Calculated properties

Calculations on Cd2Hg2S5Zn (#119) (-1% biaxial strain in the (001) plane) with PET-OMat-S (machine-learned potential) yield a volume of 25 Å³ per atom.
With PET-OMat-S (machine-learned potential), we obtain for Y2Ta2GeSi (P4mm) a volume of 21 Å³ per atom.
With DFT-r2SCAN, we obtain for YAuAgAl (F-43m) a volume of 20 Å³ per atom.
Calculations on AlInSb2 (#115) (-0.8% biaxial strain in the (001) plane) with DFT-r2SCAN yield a volume of 32 Å³ per atom.
With HISS, we obtain for Ga2NP (#160) a volume of 15 Å³ per atom.
Calculations on Zr3Ti3AgIn (R3) with DFT-r2SCAN yield a volume of 20 Å³ per atom.
Calculations on HHgOF (Pnma) with DFT-r2SCAN yield a volume of 13 Å³ per atom. Experiment gives HHgOF (P212121) a volume of 12.59 Å³/atom (diffraction).
Calculations on Al4As4CdS (#160) (-1% biaxial strain in the (10-10) plane) with DFT-r2SCAN yield a volume of 23 Å³ per atom.
Calculations on KSc2F7 (Cmmm) with DFT (LDA) yield a volume of 13 Å³ per atom.
Calculations on Ga2Al4PNAs4 (Cm) with DFT-r2SCAN yield a volume of 20 Å³ per atom.
Calculations on AsBiLa3Sb (#15) (at 1 GPa) with DFT-PBEsol yield a volume of 32 Å³ per atom.
Calculations on GeSiC (Imm2) (+1.5% uniaxial strain along [100]) with optB88-vdW yield a volume of 15 Å³ per atom.
With MACE-MPA-0 (machine-learned potential), we obtain for Ir3LaPt2 (#191) a volume of 19 Å³ per atom.
Calculations on BaS4W (#88) with DFT-r2SCAN yield a volume of 29 Å³ per atom.
With DFT-HSE06, we obtain for B1 cadmium sulphide (+4.5% uniaxial strain along [001]) a volume of 21 Å³ per atom. Experiment gives unstrained CdS (F-43m) a volume of 24.81 Å³/atom (diffraction).
With DFT-HSE06, we obtain for BaCu2P2 (#129) a volume of 18 Å³ per atom.
With DFT-r2SCAN, we obtain for Ir3Mo (#221) a volume of 14 Å³ per atom. Experiment gives Ir3Mo (P63/mmc) a volume of 14.29 Å³/atom (diffraction).
With DFT-r2SCAN, we obtain for Al2B2CaO7 (#155) a volume of 13 Å³ per atom.
Calculations on Ag2GaSnSr (#5) with DFT-HSE06 yield a volume of 24 Å³ per atom.
With DFT-PBEsol, we obtain for In6Ir (#123) (+1.5% biaxial strain in the (110) plane) a volume of 24 Å³ per atom.
With rVV10, we obtain for CoFeS2 (#115) a volume of 16 Å³ per atom.
With DFT-HSE06, we obtain for CaMgInZn2 (F222) a volume of 23 Å³ per atom.
Calculations on CSi7 (#25) (-2.4% uniaxial strain along [100]) with HSE03 yield a volume of 17 Å³ per atom.
With LAK, we obtain for ScZr5 (#189) a volume of 25 Å³ per atom.